{"formula": "Sr₄TaNbN₂O₆", "sg": "Amm2", "xc": "r2SCAN meta-GGA", "onset of strong absorption (10 per μm) [eV]": 3.421, "reflectance at 589 nm [%]": 16.12, "refractive index at 589 nm": 2.336, "extinction coefficient at 589 nm": 0.098, "refractive index at 193 nm": 1.954, "extinction coefficient at 193 nm": 0.832}
{"formula": "Nb₃Ni₄", "sg": "I4/mmm", "case": "+0.75% biaxial strain in the (110) plane", "xc": "r2SCAN meta-GGA", "volume [Å³ per atom]": 13.9}
{"formula": "Na₂Li₂MoO₄", "sg": "C2/m", "xc": "r2SCAN meta-GGA", "volume [Å³ per atom]": 11.4}
{"formula": "Mn2B", "sg": "I4/mcm", "xc": "SCAN", "density of states within about 0.2 eV of the Fermi level [states/eV per atom]": 0.782}
{"formula": "B₂NAs", "sg": "P3m1", "case": "on the lattice of B2NP", "xc": "r2SCAN+rVV10", "mean distance to the nearest neighbour [Å]": 1.792, "mean distance from the As site to its first shell of neighbours [Å]": 1.963}
{"formula": "Pt₂Ni₃Sn₄", "sg": "P3m1", "xc": "HSE06 hybrid DFT", "theoretical band gap [eV]": 0.00}
{"formula": "CoPSe", "sg": "P21/c", "case": "+2.4% biaxial strain in the (100) plane", "xc": "HSE06 hybrid DFT", "theoretical smallest direct gap [eV]": 1.448, "mean in-plane stress, positive in tension [GPa]": 7.767}
{"formula": "ordered Sn₀.₄₅Ge₀.₁₅Si₀.₄", "sg": "C2", "case": "-1% uniaxial strain along [001]", "xc": "BEEF-vdW", "energy relative to the unstrained cell [meV/atom]": 0.593, "uniaxial stress, positive in tension [GPa]": -0.640}
{"formula": "Cs2Se5", "sg": "C2/m", "xc": "DFT (PBEsol)", "lowest optical phonon at the zone centre (negative if imaginary) [cm⁻¹]": 24.19}
{"formula": "Mg8SeTe7", "sg": "Pmm2", "case": "+1.5% uniaxial strain along [010]", "xc": "mTASK", "hole mass (harmonic mean over directions) [m_e]": 0.612}
{"formula": "CO₂ (carbon dioxide)", "sg": "P4₂/mnm", "case": "at 1.5 GPa", "xc": "DFT-LDA", "remark": "without LO-TO splitting", "highest zone-center phonon frequency [cm⁻¹]": 2369, "measured": "CO2 (alpha-CO2 (cubic), Pa-3): highest zone-centre phonon = 2344 cm⁻¹ (film, 65 K, infrared transmission spectroscopy)"}
{"formula": "CrPd4Au3", "sg": "I4/mmm", "case": "spins ferromagnetic", "xc": "WC", "net magnetic moment [μB per atom]": 0.42}
{"formula": "Ba₂AgPd₃Zn₄", "sg": "C222", "xc": "DFT (PBEsol)", "volume [Å³ per atom]": 20.7}
{"formula": "ZnMgSe2", "sg": "Cm", "case": "Pm order", "xc": "r2SCAN0", "remark": "doubtful: it includes the strain energy of another functional's geometry", "energy relative to the Pmc21 order [meV/atom]": 5.739}
{"formula": "CaNiN", "sg": "P4/mmm", "case": "-0.8% uniaxial strain along [001]", "xc": "DFT (PBEsol)", "density of states within about 0.2 eV of the Fermi level [states/eV per atom]": 0.476, "mean Fermi velocity [10⁵ m/s]": 4.724, "energy relative to the unstrained cell [meV/atom]": 1.491, "uniaxial stress, positive in tension [GPa]": -4.255}
{"formula": "CuInBr₄", "sg": "I4̄", "xc": "HSE06 hybrid DFT", "theoretical smallest direct gap [eV]": 2.873, "shear modulus (Hill average) [GPa]": 3.64, "Young's modulus (Hill average) [GPa]": 8.29, "elastic constant C11 [GPa]": 6.77, "elastic constant C12 [GPa]": -0.54, "elastic constant C13 [GPa]": 4.62}
{"formula": "Pb₃Zn₃S₂Se₄", "sg": "Cm", "xc": "MACE-MPA-0 (machine-learned potential)", "lowest optical phonon at the zone centre (negative if imaginary) [cm⁻¹]": 11.13}
{"formula": "Zn₂SO₄", "sg": "P2/c", "xc": "rev-vdW-DF2", "mean electron effective mass [electron masses]": 0.39}
{"formula": "C₁₂H₁₄N₄O₆Zn", "sg": "P1̄", "case": "at 0.5 GPa", "xc": "rVV10", "theoretical smallest direct gap [eV]": 2.438}
{"formula": "BaSrSc₄O₈", "sg": "P3̄1m", "xc": "DD-r2SCANH", "theoretical smallest direct gap [eV]": 6.807}
{"formula": "Ti₄HfSiN₂", "sg": "P6̄m2", "xc": "HSE12s", "density of states within about 0.2 eV of the Fermi level [states/eV per atom]": 0.503}
{"formula": "Cd₃Be₅S₄Se₄", "sg": "P3m1", "xc": "r2SCAN+D4", "volume [Å³ per atom]": 19.4}
{"formula": "SrCu₄Sn₂", "sg": "I4/mcm", "case": "+2.4% biaxial strain in the (001) plane", "xc": "HSE12s", "remark": "doubtful", "energy relative to the unstrained cell [meV/atom]": 9.449}
{"formula": "Fe₄AuGeC₂", "sg": "P6̄m2", "xc": "DFT (PBEsol)", "remark": "without LO-TO splitting", "highest zone-center phonon frequency [cm⁻¹]": 638}